Computed values

| crystal | symmetry | functional | remark | result | expt. |
|---|---|---|---|---|---|
| trigonal RaRu₂O₆ | P3̄1m, No. 162 | r2SCAN | - | largest atomic moment 1.38 μB; magnetisation 0.00 T | - |
| triclinic K₃RuO₄ | P1̄, No. 2 | r2SCAN | - | largest atomic moment 1.34 μB; magnetisation 0.00 T; lead of parallel spins over the best other order -51.9 meV per magnetic atom | - |
| rhombohedral NiPoF₆ | R3̄, No. 148 | r2SCAN+U | - | largest atomic moment 1.75 μB; magnetisation 0.00 T; lead of parallel spins over the best other order -2 meV per magnetic atom | - |
| monoclinic NaVTcO₅ | C2/c, No. 15 | r2SCAN | - | largest atomic moment 1.33 μB; magnetisation 0.00 T; lead of parallel spins over the best other order -225 meV per magnetic atom | - |
| tetragonal Ti₃FeCo₂ | P4/mmm, No. 123 | r2SCAN | - | largest atomic moment 1.48 μB; magnetisation 0.27 T; size of the spin polarisation at Fermi level 61 % | - |
| double perovskite La₂CuRhO₆ | - | r2SCAN | - | largest atomic moment 0.79 μB; magnetisation 0.19 T; size of the spin polarisation at Fermi level 100 %; lead of parallel spins over the best other order 28 meV per magnetic atom | - |
| triclinic CuVF₈ | P1̄, No. 2 | r2SCAN+U | - | largest atomic moment 1.17 μB; magnetisation 0.00 T | - |
| tetragonal NbMoF₆ | P4/mmm, No. 123 | r2SCAN+U | - | largest atomic moment 1.72 μB; magnetisation 0.08 T; size of the spin polarisation at Fermi level 100 %; lead of parallel spins over the best other order -67.4 meV per magnetic atom | - |
| tetragonal BaNiSe₂ | P4/nmm, No. 129 | r2SCAN | - | largest atomic moment 0.95 μB; magnetisation 0.00 T; size of the spin polarisation at Fermi level 0.0 %; lead of parallel spins over the best other order -50 meV per magnetic atom | - |
| cubic VCo₂Cu | Fm3̄m, No. 225 | r2SCAN | - | largest atomic moment 1.54 μB; magnetisation 0.00 T; size of the spin polarisation at Fermi level 0.0 % | - |
| triclinic FeThI₅Br | P1, No. 1 | r2SCAN+U | - | largest atomic moment 3.66 μB; magnetisation 0.00 T; lead of parallel spins over the best other order -1 meV per magnetic atom | - |
| rhombohedral AgMnF₄ | R3̄, No. 148 | PBE | - | largest atomic moment 3.13 μB; magnetisation 0.50 T; lead of parallel spins over the best other order 8 meV per magnetic atom | - |
| Ba3CrS5 | P63/mcm | r2SCAN+rVV10 | - | largest atomic moment 2.71 μB; magnetisation 0.01 T; size of the spin polarisation at Fermi level 3 %; lead of parallel spins over the best other order -56 meV per magnetic atom | Ba3CrS5 (hexagonal, dimerized face-sharing CrS6 chains, P-62c): ordered moment = 1.03 μB (for Cr, 4 K, neutron powder diffraction) |
| tetragonal spinel CdMn₂O₄ | - | r2SCAN+rVV10 | - | largest atomic moment 3.24 μB; magnetisation 0.00 T; lead of parallel spins over the best other order -63 meV per magnetic atom | - |
| SrMn2AsF3 | I-4m2 | r2SCAN | the magnetic order is undecided | largest atomic moment 4.00 μB; magnetisation 0.50 T; lead of parallel spins over the best other order -343 meV per magnetic atom | - |
| tetragonal Fe₆Rh₂N | P4mm, No. 99 | r2SCAN | - | largest atomic moment 3.16 μB; magnetisation 0.00 T; size of the spin polarisation at Fermi level 0.0 %; lead of parallel spins over the best other order -20 meV per magnetic atom | - |
| Li2CoCl4 | Cmmm | r2SCAN+U+rVV10 | - | largest atomic moment 2.67 μB; magnetisation 0.00 T; lead of parallel spins over the best other order -2 meV per magnetic atom | ordered moment = 2.1 μB (for Co, 1.5 K, zero-field neutron powder diffraction), saturation moment per atom = 0.34 μB (powder, in a saturating field, 2.5 K, SQUID magnetisation at 70 kOe) |
| hexagonal Y₃Mn₃Ga₂Ge | P6̄2m, No. 189 | r2SCAN | - | largest atomic moment 3.97 μB; magnetisation 0.00 T; size of the spin polarisation at Fermi level 0.0 %; lead of parallel spins over the best other order -150 meV per magnetic atom | - |
| Hf8Fe11Co4Zn | C2/m | r2SCAN | - | largest atomic moment 2.54 μB; lead of parallel spins over the best other order 93 meV per magnetic atom | - |
| Cr3MoS6 | R-3 | r2SCAN | - | largest atomic moment 2.78 μB; magnetisation 0.00 T; lead of parallel spins over the best other order -87 meV per magnetic atom | - |
| triclinic Tl₂Bi₅O₁₂ | P1̄, No. 2 | r2SCAN | - | largest atomic moment 0.15 μB; magnetisation 0.04 T; size of the spin polarisation at Fermi level 1 %; lead of parallel spins over the best other order 4 meV per magnetic atom | - |
| orthorhombic MoFeGa₄ | F222, No. 22 | r2SCAN | - | largest atomic moment 2.52 μB; magnetisation 0.27 T; size of the spin polarisation at Fermi level 99 %; lead of parallel spins over the best other order 103 meV per magnetic atom | - |
| Cs4BaEuTe4 | I222 | PBE | - | largest atomic moment 6.87 μB; magnetisation 0.14 T; lead of parallel spins over the best other order 0.0 meV per magnetic atom | - |
| rhombohedral FeCr(BO₃)₂ | R3̄, No. 148 | r2SCAN+U | - | largest atomic moment 4.06 μB; magnetisation 0.26 T; lead of parallel spins over the best other order -58 meV per magnetic atom | - |